Calculated properties

Compound  Space group  System  Theory  Remark  Result  experimental value
tetragonal InBi  P4/nmm  -  PET-OMAD-S (machine-learned potential)  -  volume 29.0 Å³ per atom  volume 29.88 Å³/atom (diffraction)
monoclinic Sn$_{2}$GeSiO$_{8}$  C2  (100) biaxial strain, ε = +1.5%  DFT (PBEsol)  -  longest distance from O to its first shell of neighbours 1.967 Å; strain normal to the (100) plane -1.030 %  -
cubic Ba$_{2}$PSbO$_{6}$  Fm$\bar{3}$m  -  DFT (PBE)  -  bulk modulus 137 GPa  -
ScAl6C2Te2  Pm  -  DFT (LDA)  -  density of states within about 0.4 eV of the Fermi level 0.306 states/eV per atom  -
CuPt-ordered InAlP$_{2}$  -  -  MS2  -  calculated smallest direct gap 2.100 eV  Al0.5In0.5P (alloy, F-43m): smallest direct gap 2.69 eV (film, 5 K)
GaP  P63/mmc  -  revPBE  doubtful: it includes the strain energy of another functional's geometry  energy relative to the zinc blende structure 468.1 meV/atom  -
orthorhombic Sr$_{3}$TiRu$_{2}$O$_{9}$  Cmmm  +2.25% axial strain in the [100] direction  DFT (PBE)  -  volume 12.5 Å³ per atom  -
tetragonal Sn$_{2}$ScTaO$_{6}$  P4/mmm  -  MACE-MPA-0 (machine-learned potential)  -  volume 13.8 Å³ per atom  -
monoclinic HfZrO$_{4}$  P2$_{1}$/m  (001) biaxial strain, ε = -1%  HSE06@PBE  -  calculated smallest direct gap 6.327 eV  -
monoclinic Sb$_{2}$AlP$_{2}$As  Cm  -  PBE+D3(BJ)  doubtful: the gap is so narrow that the bands may be inverted  hole mass (harmonic mean over directions) 0.396 m_e  -
monoclinic Hf$_{5}$SnN$_{6}$  C2/m  (010) biaxial strain, ε = +2.4%  DFT (PBEsol)  -  lattice constant a 5.765 Å; lattice constant b 9.515 Å; lattice constant c 5.769 Å; density 12.18 g/cm³; mean distance to the nearest neighbour 2.237 Å; shortest distance from Hf to its first shell of neighbours 2.193 Å  -
tetragonal NaNbO$_{2}$S  P4/mmm  -  DFT (PBE)  doubtful  hole mass (harmonic mean over directions) 0.415 m_e  -
rhombohedral MoSeTe  R3m  [1$\bar{1}$00], [0001] shear strain component = +3%  PBE+D3(BJ)  -  static dielectric constant 17.9  -
tetragonal Li$_{6}$NBr$_{3}$  I4/m  -  HSE06@PBE  -  calculated band gap 3.36 eV  -
InGaPAs  R3m  -0.75% uniaxial strain along [11-20]  MACE-MPA-0 (machine-learned potential)  -  volume 25.1 Å³ per atom  -
hexagonal HfSSe  P6$_{3}$mc  pressure: 1 GPa  rev-vdW-DF2  -  density of states within about 0.2 eV of the Fermi level 0.151 states/eV per atom  -